Simulation summary

[GW (G0W0 from PBE)] SnSi7 [P-43m]: calculated band gap = 0.66 eV
[HSE06@PBE] CuPt-ordered GaAlAs2 [R3m], -3% uniaxial strain along [0001]: calculated band gap = 1.27 eV
[PBEsol] orthorhombic ScNbO4 [Pmn2_1]: calculated band gap = 2.65 eV; vs experimental value: ScNbO4 (monoclinic wolframite-type, P2/c): band gap = 4.8 eV (powder, UV-vis diffuse reflectance)
[r2SCAN+rVV10] monoclinic ZrSnS2Se2 [Cm], +2.4% biaxial strain in the (100) plane: calculated band gap = 0.00 eV
[HSEsol] monoclinic Cd2Sc2InGaO8 [C2/m], -2% biaxial strain in the (010) plane: calculated band gap = 3.20 eV
[PBE+D3] tetragonal BaAg2Se2 [I4/mmm]: calculated band gap = 0.71 eV
[PBE] WMoO6 [Amm2], at 4.5 GPa: calculated band gap = 1.30 eV
[WC] tetragonal Ba3ZrTi2O9 [P4mm]: calculated band gap = 1.81 eV
[r2SCAN] trigonal Ta2NbP3 [P-3m1]: calculated band gap = 0.00 eV
[PBE+D3(BJ)] trigonal ordered ZnS0.625Se0.375 [P3m1]: calculated band gap = 1.58 eV
[r2SCAN] rhombohedral Ga5NP2As2 [R3m]: calculated band gap = 0.00 eV
[HSEsol] trigonal In2GaAsSb2 [P3m1]: calculated band gap = 0.00 eV